## orthorhombic ThCo2GeC (space group Cmcm, #63)
DFT-r2SCAN results
unscreened plasma frequency: 1.89 eV
r.m.s. Fermi speed: 1.88 ×10⁵ m/s
ρλ: 29.5 ×10⁻¹⁶ Ω m²
minimum plasma energy ħω_p: 1.69 eV
largest principal plasma frequency: 2.23 eV
resistivity × MFP along the best axis: 22.6 ×10⁻¹⁶ Ω m²

## trigonal Y2ZrIr3 (space group P-3m1, #164)
DFT-r2SCAN results
volume: 19.3 Å^3/atom

## rhombohedral Ti3PtC (space group R-3c, #167)
DFT-r2SCAN results
reflectance at a wavelength of 450 nm: 48 %
reflectance at a wavelength of 550 nm: 47 %
reflectance at a wavelength of 633 nm: 42 %
reflectance at a wavelength of 650 nm: 42 %

## monoclinic Pd2Pt2Au3 (space group C2/m, #12)
DFT-r2SCAN results
mean atoms-in-molecules (AIM) basin volume for Pd: 14.5 Å3
mean atoms-in-molecules (AIM) basin volume for Pt: 16.7 Å3
mean atoms-in-molecules (AIM) basin volume for Au: 16.7 Å3

## orthorhombic La2PtCuZn4 (space group Amm2, #38)
DFT-r2SCAN results
reflectance at a wavelength of 450 nm: 56 %
reflectance at a wavelength of 550 nm: 59 %
reflectance at a wavelength of 633 nm: 58 %
reflectance at a wavelength of 650 nm: 58 %

## rhombohedral AuBi2As (space group R3m, #160)
r2SCAN+rVV10 results
formation energy from the elements: 0.09 eV per atom

## hexagonal BaAl5 (space group P6/mmm, #191)
DFT-r2SCAN results
distance between nearest aluminum atoms: 2.75 Å
shortest Ba–Al bond length: 3.41 Å

## triclinic C10H13NOS (space group P-1, #2)
r2SCAN+rVV10 results
mean atoms-in-molecules (AIM) basin volume for C: 9.7 Å3
mean atoms-in-molecules (AIM) basin volume for H: 6.4 Å3
mean atoms-in-molecules (AIM) basin volume for O: 12.8 Å3
mean atoms-in-molecules (AIM) basin volume for N: 14.4 Å3
mean atoms-in-molecules (AIM) basin volume for S: 32.0 Å3

## orthorhombic Co5Al (space group Cmmm, #65)
DFT-r2SCAN results
σ_abs/V for a small spherical nanoparticle in water at λ = 400–700 nm: 16 μm²/μm³
σ_abs/V for a small spherical nanoparticle in water at λ = 700–1350 nm: 4.4 μm²/μm³

## monoclinic Ag7Te3S (space group Cm, #8)
DFT-r2SCAN results
formation energy from the elements: -0.06 eV per atom

## monoclinic Fr2SiTe3 (space group C2/m, #12)
r2SCAN+rVV10 results
calculated bandgap energy: 1.36 eV

## monoclinic AgAs3O8 (space group C2/m, #12)
DFT-r2SCAN results
valence-band hole effective mass at an angle of 4° to a: 4.3 m0
hole effective mass at 4 degrees from the direction perpendicular to the ab plane: 8.8 m0
m*_h,b: 9.5 m0

## Pr5Co2B6 (space group R-3m)
DFT-r2SCAN results
volume: 16.7 Å^3/atom
measured: volume 16.35 Å³/atom (diffraction)

## triclinic C23H40N2O5 (space group P1, #1)
r2SCAN+rVV10 results
valence-band separation E_v1 − E_v2: 0.28 eV

## tetragonal Nb2PtAu (space group I4/mmm, #139)
DFT-r2SCAN results
reflectance at a wavelength of 450 nm: 49 %
reflectance at a wavelength of 550 nm: 59 %
reflectance at a wavelength of 633 nm: 65 %
reflectance at a wavelength of 650 nm: 66 %

## rhombohedral Y3Ag3HfSe8 (space group R-3m, #166)
r2SCAN+rVV10 results
electric field gradient V_zz at Ag: -0.96 ×10²¹ V/m²
η_Q(Ag): 0.48
electric field gradient V_zz at Y: 1.79 ×10²¹ V/m²
η_Q(Y): 0.23
electric field gradient V_zz at Hf: 0.32 ×10²¹ V/m²
η_Q(Hf): 0.00